Computed values

Y7CoS5 [Cmcm] by hybrid DFT (HSE06) => calculated bandgap energy 0.00 eV
MgCoF5 [C2/c] by hybrid DFT (HSE06) => calculated bandgap energy 4.22 eV
tetragonal Hf-Rh-Pd compound Hf5Rh4Pd [P4/mmm] by DFT (r2SCAN) => calculated bandgap energy 0.00 eV
monoclinic potassium neodymium holmium sulfide (K3NdHo2S6) [C2/m] by r²SCAN+rVV10 (remark: 4f levels left out) => calculated bandgap energy 2.59 eV
monoclinic La-Rh-In compound La3Rh4In7 [C2/m] by DFT (r2SCAN) => calculated bandgap energy 0.00 eV
monoclinic AuSbO3 [C2/m] by hybrid DFT (HSE06) => calculated bandgap energy 0.51 eV
tetragonal rhodium palladium silicide (Rh2PdSi) [P4/mmm] by hybrid DFT (HSE06) => calculated bandgap energy 0.00 eV
triclinic actinium palladium oxide (Ac3PdO6) [P-1] by hybrid DFT (HSE06) => calculated bandgap energy 1.38 eV
monoclinic barium zinc beryllium fluoride (BaZnBe2F8) [C2/m] by hybrid DFT (HSE06) => calculated bandgap energy 8.50 eV
trigonal bismuth cobalt ruthenium oxide (BiCoRuO6) [P312] by hybrid DFT (HSE06) => calculated bandgap energy 0.00 eV
monoclinic H5O2BF4 [P21/c] by hybrid DFT (HSE06) => calculated bandgap energy 9.19 eV
rhombohedral magnesium chromium vanadium sulfide (MgCr3VS8) [R3m] by hybrid DFT (HSE06) => calculated bandgap energy 0.81 eV
triclinic Cr2Ti3VP6O24 [P1] by hybrid DFT (HSE06) => calculated bandgap energy 1.64 eV
monoclinic AsS2 [C2] by GW (G₀W₀@r²SCAN) => calculated bandgap energy 2.74 eV
TiAg3 [P4/nmm] by DFT (r2SCAN) => calculated bandgap energy 0.00 eV
AuInGa2 [R3m] by DFT (r2SCAN) => calculated bandgap energy 0.00 eV
monoclinic barium gallium bromide (Ba6GaBr5) [C2/m] by hybrid DFT (HSE06) => calculated bandgap energy 0.00 eV
TiSn7O16 [Immm] by hybrid DFT (HSE06) => calculated bandgap energy 3.39 eV
La3Rh2Ga2 [Pbcm] by DFT (r2SCAN) => calculated bandgap energy 0.00 eV
Cs2LiAgSe2 [Ibam] by hybrid DFT (HSE06) => calculated bandgap energy 2.47 eV
tetragonal cesium barium plutonium oxide (Cs2BaPu2O7) [I4/mmm] by hybrid DFT (HSE06) => calculated bandgap energy 2.75 eV
monoclinic bismuth scandium aluminum oxide (Bi2ScAlO6) [P21/c] by hybrid DFT (HSE06) => calculated bandgap energy 3.72 eV
NpAm(PO4)2 [P-1] by hybrid DFT (HSE06) => calculated bandgap energy 1.15 eV
monoclinic Na2Mg2(C2O4)3·2H2O [P21/c] by hybrid DFT (HSE06) => calculated bandgap energy 5.49 eV
triclinic MnAgHF6 [P1] by hybrid DFT (HSE06) => calculated bandgap energy 1.63 eV
Ag3TeS3I [R3m] by hybrid DFT (HSE06) => calculated bandgap energy 1.87 eV
Cu3MnV4O14 [P1] by hybrid DFT (HSE06) => calculated bandgap energy 2.10 eV
tetragonal lanthanum manganese iridium phosphide (La2MnIr3P4) [P-4m2] by DFT (r2SCAN) => calculated bandgap energy 0.00 eV
(C6H10N2)Cl2 [P-1] by hybrid DFT (HSE06) => calculated bandgap energy 5.00 eV
fersmite (Nb2CaO6) by hybrid DFT (HSE06) => calculated bandgap energy 5.34 eV
La4Ce3YN8 [R-3m] by hybrid DFT (HSE06) => calculated bandgap energy 0.00 eV
cubic cesium sodium terbium chloride (Cs2NaTbCl6) [Fm-3m] by hybrid DFT (HSE06) (remark: 4f levels left out) => calculated bandgap energy 6.55 eV [experiment: Cs2NaTbCl6 (Fm-3m): optical gap = 5.08 eV (nanostructure, UV-vis absorption)]